DFT results

With MACE-MPA-0 (machine-learned potential), we obtain for Ag7 Pd1 (Fm3̄m, #225) a volume of 17.6 Å³ per atom.

With PET-OMat-S+D3(BJ) (machine-learned potential), we obtain for Cl6 Mg1 Zn2 (C2/m, #12) a bulk modulus of 26 GPa.

Calculations on Al3 Ga2 P2 Sb3 (R3m, #160) (pressurized to 1.5 GPa) with r2SCAN yield a calculated band gap of 0.82 eV.

Calculations on rock-salt scandium nitride (Fm3̄m, #225) with HSEsol yield a calculated band gap of 0.76 eV. Measurements on ScN (Fm-3m) find a band gap of 1.2 eV (rock salt, ARPES).

With PBEsol, we obtain for NbRh2 (Fd-3m) a Poisson's ratio (Hill average) of 0.310, a longitudinal speed of sound in a polycrystal of 6.162 km/s, a transverse speed of sound in a polycrystal of 3.232 km/s and an elastic Debye temperature of 434.6 K.

With PBEsol, we obtain for BeHg6Se5Te2 (R3m) a lowest optical phonon at the zone centre (negative if imaginary) of 13.94 cm⁻¹.

With PBEsol, we obtain for CdMg4S2Se3 (Imm2) a shear modulus (Hill average) of 15.93 GPa, a Young's modulus (Hill average) of 43.36 GPa, a Poisson's ratio (Hill average) of 0.361, a longitudinal speed of sound in a polycrystal of 4.652 km/s and a transverse speed of sound in a polycrystal of 2.168 km/s.

With LDA, we obtain for GeSi7 (I-42m) (+3% biaxial strain in the (001) plane, other dimensions held) an energy relative to the unstrained cell of 23.00 meV/atom and a mean in-plane stress, positive in tension of 5.773 GPa.